Computed values

HSE06 run on Ca2InSbN4 [Pmn21] finished: total magnetic moment per atom = 0.00 μB/atom
a fit to the RPA's screening (on r2SCAN's bands) run on C5N6 [P3221] finished: inverse screening length μ = 1.27 Å⁻¹
r2SCAN run on Sr₂La₂Cr₃SbO₁₂(203̄) surface [C2/m] (remark: may be polar) finished: surface energy per unit area = 1.36 J/m²
r2SCAN+rVV10 run on KCuZnTe2 [I-4m2], (105) surface finished: surface energy per unit area = 0.35 J/m²
r2SCAN+U run on Sr2Ni(SeO3)3 [P-1] finished: largest local moment = 1.70 μ_B, saturation magnetization = 0.00 T, energetic preference for ferromagnetism over the lowest-lying alternative ordering = -1 meV per magnetic atom
r2SCAN run on TiCrMn [Amm2] finished: formation enthalpy = -0.01 eV/atom
r2SCAN run on Cs₂Zr(BO₃)₂ [R3̄m] finished: average volume per atom = 16.0 Å3/atom
PBEsol, with HSE06's band energies run on InAl₃Sb₄ [P4̄3m] finished: acoustic phonon contribution to electron resistivity (to the nearest 5%) = 5 %, electron transport relaxation time τe = 120 fs, μe (best axis, full e–ph matrix elements) = 690 cm²/(V s), magnitude of the Seebeck coefficient at an electron concentration of 10¹⁸ cm⁻³ in that model = 320 uV/K, m*_DOS (electrons, HSE06 bands) = 0.31 mₑ, weighted electron mobility μ(m*_DOS/me)^(3/2) = 120 cm²/(V s)
r2SCAN run on hexagonal silver nickel oxide [P6₃/mmc] finished: average volume per atom = 11.3 Å3/atom; vs expt.: AgNiO2 (R-3m): volume = 11.45 Å³/atom (diffraction)
r2SCAN+rVV10 run on wurtzite magnesium selenide finished: lattice thermal conductivity along the a axis at 300 K from the Boltzmann transport equation with r2SCAN = 21.99 W/(m K), component of the lattice thermal conductivity tensor along b at 300 K (DFT-r2SCAN, BTE) = 21.99 W/(m K), c-axis phonon thermal conductivity κph at T = 300 K (Boltzmann transport equation, r²SCAN meta-GGA) = 25.99 W/(m K), mean free path above which phonons carry half of the heat at 300 K (Boltzmann transport, r²SCAN) = 80.0 nm, isotopically pure average lattice thermal conductivity at 300 K (r2SCAN, BTE) = 25.52 W/(m K), four-phonon (4ph) share of scattering among the phonons responsible for heat transport at 300 K from the Peierls–Boltzmann equation in r2SCAN = 19.0 %
r2SCAN+U run on Ti₃V₂O₉ [C2/c] finished: computed band-gap energy = 1.17 eV
r2SCAN run on Zintl phase sodium thallide finished: density ρ = 7.19 g/cm³, formation energy with respect to competing phases = -16 meV per atom, atomization energy per atom = 1.75 eV/atom, DOS at the Fermi level = 0.26 per eV per atom
Boltzmann equation in the hybrid HSE06, with Li's mass set to 1 run on LiMnVO₄ [P4₁22], temperature: 300, grain: 50, mass of: Li, mass: 1.0 finished: average phonon linewidth-to-frequency ratio at 300 K from the HSE06 Boltzmann transport equation with the mass of one element altered = 5.15 %, off-diagonal share of the phonon thermal conductivity at 300 K in an HSE06 BTE calculation with the mass of one atomic species changed = 21.59 %, four-phonon scattering fraction for heat-carrying phonons at 300 K (BTE, HSE06, one element's mass changed) = 11.4 %, median mean free path for heat conduction at 300 K from the phonon Boltzmann equation with HSE06 and a modified mass for one element = 23.8 nm
r2SCAN run on Y₃Cu₂Ga₉(130) surface [Immm] finished: surface energy per unit area = 1.00 J/m²
the Boltzmann equation for a metal (r2SCAN, scaled by Ziman's formula, with PBEsol's spin-orbit correction) run on BaInSn [P3m1], spin-orbit: if heavy finished: electron-phonon resistivity at 77 K in the Ziman approximation = 22.71 μΩ-cm
G₀W₀@r2SCAN run on Na₆GaGe₂ [C2/m], start: r²SCAN finished: G0W0 quasiparticle lifetime of electrons 2 eV above the Fermi level = 3.8 fs, hot-electron inelastic mean free path at 2 eV calculated with G0W0 = 1.8 nm, G0W0 hole lifetime at 2 eV = 2.4 fs, hole IMFP at 2 eV (G0W0) = 0.9 nm, hot-electron inelastic mean free path at 5 eV calculated with G0W0 = 0.5 nm